Computed values

We ran r2SCAN+D3(BJ)-ATM on Hf2Sn2S5Se3 (space group P3m1) and found that its theoretical widest gap near the Fermi level is 0.865 eV and its theoretical gap between filled and empty levels is 0.865 eV.
We ran DFT (PBEsol) on Pb2AlTaO6 (space group R-3) and found that its theoretical widest gap near the Fermi level is 2.617 eV and its theoretical gap between filled and empty levels is 2.617 eV.
We ran DFT (PBEsol) on a neutral H interstitial in KTaO3 (space group Pm-3m) (40-atom cell) and found that its theoretical widest gap near the Fermi level is 2.188 eV and its theoretical gap between filled and empty levels is 0.000 eV. Experimentally, KTaO3 (Pm-3m) has a band gap of 3.5 eV (n-type).
We ran PBEsol0 on Fe substituting for Ga (site 3 of 5) in Ga7BAs4Sb4 (space group Amm2) (1 in 14) (remark: doubtful: the moment doesn't fit the electron count, so bands are partly filled on this k-mesh) and found that its theoretical widest gap near the Fermi level is 0.598 eV, its theoretical gap between filled and empty levels is 0.000 eV, its net spin moment of the cell is 3.25 μB and its largest spin moment on one atom is 3.349 μB.
We ran r2SCAN meta-GGA on a neutral native Cs interstitial in Cs2BiCl5 (space group I4mm) (32-atom cell) and found that its theoretical widest gap near the Fermi level is 2.537 eV and its theoretical gap between filled and empty levels is 0.977 eV.
We ran sX-LDA on a neutral vacant O site (site 3 of 4) in Be2La2O5 (space group C2/c) (36-atom cell) and found that its theoretical widest gap near the Fermi level is 3.204 eV and its theoretical gap between filled and empty levels is 2.141 eV.
When Y3In3TiS8 (space group R-3m) is calculated with HSE06 hybrid DFT, the theoretical widest gap near the Fermi level is 0.463 eV and the theoretical gap between filled and empty levels is 0.463 eV.
We ran HSE06 hybrid DFT on Ga8As5SeSb2 (space group P1) (close pair) and found that its theoretical widest gap near the Fermi level is 0.548 eV and its theoretical gap between filled and empty levels is 0.000 eV.
When substitutional Te on the Ru site in Ba2LaRuO6 (space group R-3) (1 in 4) is calculated with r2SCAN meta-GGA (remark: not the ground state), the theoretical widest gap near the Fermi level is 1.058 eV and the theoretical gap between filled and empty levels is 0.000 eV.
When BaCrO4 (barium chromate(VI)) (space group I4_1/a) is calculated with r2SCAN meta-GGA, the theoretical widest gap near the Fermi level is 2.936 eV and the theoretical gap between filled and empty levels is 2.936 eV. Experiment gives BaCrO4 (Pnma) a band gap of 2.63 eV (powder, UV-visible diffuse reflectance).
When a neutral native Ga interstitial in Ga3NP2 (space group I-4m2) (30-atom cell) is calculated with DFT (PBEsol) (remark: doubtful: the moment doesn't fit the electron count, so bands are partly filled on this k-mesh), the theoretical widest gap near the Fermi level is 0.371 eV and the theoretical gap between filled and empty levels is 0.000 eV.
When MgP2 (space group P43212) is calculated with r2SCAN meta-GGA, the theoretical widest gap near the Fermi level is 1.661 eV and the theoretical gap between filled and empty levels is 1.661 eV.
We ran GW (G₀W₀@r2SCAN) on RbScCr2O8 (space group C2/m) and found that its theoretical widest gap near the Fermi level is 4.966 eV and its theoretical gap between filled and empty levels is 4.966 eV.
We ran r2SCAN+rVV10 on Cd substituting for Hg (site 2 of 2) in MgHg2ZnS4 (space group P3m1) (12.5% Cd) and found that its theoretical widest gap near the Fermi level is 0.877 eV and its theoretical gap between filled and empty levels is 0.877 eV.
We ran DD-r2SCANH on rutile tin(IV) oxide and found that its theoretical widest gap near the Fermi level is 4.129 eV and its theoretical gap between filled and empty levels is 4.129 eV. Experimentally, it has a band gap of 3.6 eV (n-type).
When substitutional Hf on the Lu site in fergusonite lutetium orthotantalate (space group C2/c) (1 in 4) is calculated with TASK, the theoretical widest gap near the Fermi level is 4.073 eV and the theoretical gap between filled and empty levels is 0.559 eV.
We ran HLE17 on Mg2Sn2PAs3 (space group C2) and found that its theoretical widest gap near the Fermi level is 0.966 eV and its theoretical gap between filled and empty levels is 0.966 eV.
When substitutional Cl on the Se site (4-fold site) in Sr2SnSe4 (space group Ama2) (1 in 16) is calculated with HSE06 hybrid DFT, the theoretical widest gap near the Fermi level is 1.685 eV and the theoretical gap between filled and empty levels is 0.000 eV.
We ran HSE06 hybrid DFT on Zn2PN3 (space group Cm) and found that its theoretical widest gap near the Fermi level is 4.198 eV and its theoretical gap between filled and empty levels is 4.198 eV. Measurements on Zn2PN3 (Cmc21) find a band gap of 3.8 eV (powder, 295 K, diffuse reflectance).
When substitutional W on the Re site in LiBa2ReN4 (space group P2_1/m) (12.5% W) is calculated with HISS (remark: doubtful), the theoretical widest gap near the Fermi level is 1.940 eV.
When substitutional As on the S site (site 2 of 7) in Ag4CdGe2S7 (space group Cc) (1 in 14) is calculated with r2SCAN+D3(BJ)-ATM (remark: doubtful), the theoretical widest gap near the Fermi level is 0.254 eV.
We ran HSE06 hybrid DFT on a neutral vacant O site (2-fold site) in BaZnCr2O8 (space group R-3) (36-atom cell) and found that its theoretical widest gap near the Fermi level is 2.219 eV, its theoretical gap between filled and empty levels is 2.219 eV, its net spin moment of the cell is 2 μB and its largest spin moment on one atom is 1.632 μB.
We ran HSE06 hybrid DFT on substitutional Re on the Ge site in chalcopyrite cadmium germanium diarsenide (1 in 8) and found that its theoretical widest gap near the Fermi level is 0.222 eV, its theoretical gap between filled and empty levels is 0.222 eV, its net spin moment of the cell is 0.998 μB and its largest spin moment on one atom is 0.695 μB. Experimentally, undoped CdGeAs2 (I-42d) has a band gap of 0.53 eV.
When spinel Sc2MnS4 is calculated with B1WC (remark: not the ground state), the theoretical widest gap near the Fermi level is 1.780 eV, the theoretical gap between filled and empty levels is 1.780 eV and the largest spin moment on one atom is 4.405 μB. When it is measured, the ordered moment is 5.27 μB (cubic spinel, single crystal, for Mn, 1.38 K, single-crystal neutron diffraction refinement).
We ran HSE06+D3(BJ) on substitutional Te on the Br site in PdSe6Br2 (space group P-1) (1 in 6) and found that its theoretical widest gap near the Fermi level is 0.648 eV, its theoretical gap between filled and empty levels is 0.491 eV, its net spin moment of the cell is 1 μB and its largest spin moment on one atom is 0.326 μB.
When a neutral Zr-on-Ti antisite in Zr2TiGeO8 (space group C222) (48-atom cell) is calculated with DD-r2SCANH, the theoretical widest gap near the Fermi level is 5.383 eV and the theoretical gap between filled and empty levels is 5.383 eV.
When substitutional Na on the Ni site in BaNiO3 (barium nickel trioxide) (space group P6_3mc) (1 in 6) is calculated with HSE06 hybrid DFT, the theoretical widest gap near the Fermi level is 1.723 eV, the theoretical gap between filled and empty levels is 0.270 eV, the net spin moment of the cell is 3 μB and the largest spin moment on one atom is 0.420 μB.
We ran HSE06 hybrid DFT on Pb5Se3Te2 (space group Immm) and found that its theoretical widest gap near the Fermi level is 0.783 eV and its theoretical gap between filled and empty levels is 0.783 eV.
When GaI2 (digallium tetraiodide) (space group C2) is calculated with HSE06 hybrid DFT, the theoretical widest gap near the Fermi level is 3.468 eV and the theoretical gap between filled and empty levels is 3.468 eV.
When Cu substituting for Sb (site 1 of 2) in hexagonal GeSb4Te7 (space group P-3m1) (8.33% Cu) is calculated with HSE06 hybrid DFT, the theoretical widest gap near the Fermi level is 0.599 eV and the theoretical gap between filled and empty levels is 0.000 eV. Experiment gives GeSb4Te7 (amorphous) an optical gap of 0.5 eV (film, optical transmission).
When Sn substituting for Si in SiC2N4 (space group Pn-3m) (12.5% Sn) is calculated with PBE0 (remark: doubtful: the cell isn't fully relaxed), the theoretical widest gap near the Fermi level is 5.493 eV and the theoretical gap between filled and empty levels is 5.493 eV.
We ran HSE06 hybrid DFT on bixbyite scandium sesquioxide and found that its theoretical widest gap near the Fermi level is 5.716 eV and its theoretical gap between filled and empty levels is 5.716 eV. In experiments on it, the band gap is 5.7 eV.